Simulation summary

We ran r2SCAN+rVV10 on Br2 Cl1 Hg3 Sb1 (space group Pm) and found that its density is 6.71 g/cm³, its energy above competing phases is 83 meV/atom and its cohesive energy is 1.75 eV/atom.

When As2 In2 Sr1 (space group R-3m) is calculated with r²SCAN, the density is 5.43 g/cm³, the energy above competing phases is -60 meV/atom, the cohesive energy is 3.27 eV/atom and the states at Fermi level is 0.00 per eV per atom.

When Ba1 P2 Si1 (space group C2/c) is calculated with derived from AMSET without the carriers' screening of phonons (r2SCAN's bands fitted to HSE06's, with spin-orbit coupling), and from the phonons' Boltzmann equation (r2SCAN+rVV10), the peak figure of merit with holes at 600 K for the lattice scaled from 300 K is 0.389.

We ran linear response in PBEsol on Pt7 Sb1 (space group Fm-3m) and found that its electron-phonon coupling λ is 0.52.

When Ca2 F1 P1 (space group Pmmn) (temperature: 300, grain: 20) is calculated with Boltzmann equation in PET-MAD, on a structure that the potential relaxed and DFT didn't, the mean lattice thermal conductivity at 300 K by the Boltzmann equation in a learned potential is 5.62 W/(m K), the lattice thermal conductivity in its best direction at 300 K by the Boltzmann equation in a learned potential is 6.67 W/(m K), the lattice thermal conductivity in its worst direction at 300 K by the Boltzmann equation in a learned potential is 4.75 W/(m K), the ratio of the best direction's lattice thermal conductivity to the worst's at 300 K by the Boltzmann equation in a learned potential is 1.40, the mean lattice thermal conductivity with one isotope of each element at 300 K by the Boltzmann equation in a learned potential is 5.67 W/(m K) and the mean width of the phonons, as a share of their frequency, at 300 K by the Boltzmann equation in a learned potential is 1.80 %.

When Cd2 Ge1 S4 (space group I-4) is calculated with r²SCAN, the volume is 23.9 Å³ per atom.

When Sc2Zr2Co2In5 (space group P2/m) is calculated with r²SCAN, the bulk modulus is 86 GPa.

When BaCu3O4 (space group Pm-3n) is calculated with r2SCAN+U, at 300 K with vibrations, the volume at 300 K with vibrations by r2SCAN+U is 12.82 Å³ per atom. In the lab, BaCu3O4 (Cmmm) shows a volume of 14.80 Å³/atom (diffraction).

We ran r²SCAN on In1 N4 P1 Zn2 (space group Pmn21) and found that its hydrostatic piezoelectric coefficient is 0.5 pC/N, its least principal strain coefficient in a field along the polar axis is -2.45 pC/N, its largest piezoelectric shear coefficient is 6.6 pC/N and its largest coupling of a shear thickness vibration is 3.9 %.

We ran r²SCAN on O4 Rb4 Sn1 (space group P-1) and found that its formation energy is -1.62 eV per atom.

We ran r²SCAN on Cu4 Ge4 Sc3 (space group Immm) and found that its bulk modulus is 118 GPa.

When Co1 Hf2 In1 (space group C2/m) is calculated with r²SCAN, the formation energy is -0.29 eV per atom.

We ran r²SCAN on Ni5Al6 (space group P-3m1) and found that its shear modulus is 80 GPa and its Young's modulus is 205 GPa.

When C5 Co1 Mg4 Ni2 (space group P-1) is calculated with r2SCAN+rVV10, the largest atomic moment is 1.38 μB, the magnetisation is 0.00 T and the lead of parallel spins over the best other order is -141 meV per magnetic atom.

We ran r2SCAN+rVV10 on Ca3TeO6 (space group P21/c) and found that its calculated least direct gap is 4.66 eV.

When La4 O1 Zn2 (space group I4/mmm) is calculated with r²SCAN, the resistivity at 300 K is 52.7 μΩ cm.

We ran HSE on BiTiRuO6 (space group P312) and found that its calculated band gap is 1.46 eV.

We ran r2SCAN+U on Cs2NaFeF6 (space group Fm-3m) and found that its net magnetic moment is 0.00 μB per atom.

We ran r²SCAN on the (0001) surface of Mn3Si2Se6 (space group P-31c) (remark: may be polar) and found that its surface energy is 0.61 J/m².

When ZrW4O12 (space group I4/mmm) is calculated with HSE, the calculated band gap is 0.00 eV.

We ran HSE06, on the structure from r2SCAN+U on NiGa2O4 (nickel gallate) (space group Imma) and found that its electronic permittivity is 3.90.

When Cd3 Se2 Te1 (space group Fdd2) is calculated with r2SCAN+rVV10, the volume is 30.3 Å³ per atom.

We ran an independent-particle absorption spectrum (r2SCAN, shifted to HSE06's gap) on Cu1 Np1 S2 (space group P21/c) and found that its calculated height of the onset of absorption above the band gap is 0.30 eV, its birefringence at 589 nm is 0.244 and its refractive index at 589 nm is 3.56.

When MgGeAs2 (magnesium germanium arsenide) (space group I-42d) is calculated with r2SCAN+rVV10, the lattice thermal conductivity along a at 300 K by the Boltzmann equation in r2SCAN is 14.24 W/(m K), the lattice thermal conductivity along b at 300 K by the Boltzmann equation in r2SCAN is 14.24 W/(m K), the lattice thermal conductivity along c at 300 K by the Boltzmann equation in r2SCAN is 15.93 W/(m K), the free path beyond which half of the heat is carried at 300 K by the Boltzmann equation in r2SCAN is 166.6 nm, the mean lattice thermal conductivity with one isotope of each element at 300 K by the Boltzmann equation in r2SCAN is 15.12 W/(m K) and the share of the heat-carrying phonons' scattering that is by four-phonon collisions at 300 K by the Boltzmann equation in r2SCAN is 10.0 %.